Formula	Symmetry	Functional	Result	lab value
SrSb2O6	P6_3/mcm, no. 193	HSE06	calculated minimum direct band gap 5.08 eV; calculated E_gap with SO coupling 4.69 eV; calculated min. direct gap (incl. SOC) 5.08 eV	SrSb2O6 (P-31m): band gap 5.0 eV (powder, optical)
Sc3AgIn2	P4/mmm, no. 123	r²SCAN	ρλ along the worst axis 41.9 ×10⁻¹⁶ Ω m²	-
Fr2RbEuF6	Fm-3m	r²SCAN	calculated energy gap 0.98 eV	-
ordered Na0.375Li0.625Br	R-3m, no. 166	r²SCAN	average volume per atom 22.7 Å³/atom	-
Na2Mn2TiTe6	C2/m	r2SCAN+rVV10	local magnetic moment on Mn 4.08 μ_B; local magnetic moment on Ti 0.34 μ_B	-
VRh3	Pmmn, no. 59	r²SCAN	ΔEf -0.38 eV per atom	-
Sc8Ni2Rh	C2/m, no. 12	r²SCAN	elastic constant C44 35.2 GPa; elastic constant C55 23.9 GPa; elastic constant C66 34.1 GPa; elastic constant C15 -0.3 GPa; elastic constant C25 1.8 GPa; elastic constant C35 -5.9 GPa	-
LiTl2AgTe2	Ibam, no. 72	r2SCAN+rVV10	dNN(Li–Te) 2.81 Å; dNN(Ag–Te) 2.90 Å; dNN(Tl–Te) 3.43 Å	-